DFT results

Q: What does optB88-vdW give for Pb2SiS4 [P21/m]?
A: The V/N is 25 Å3/atom.
Experiment gives Pb2SiS4 (P21/c) a volume of 24.43 Å³/atom (diffraction).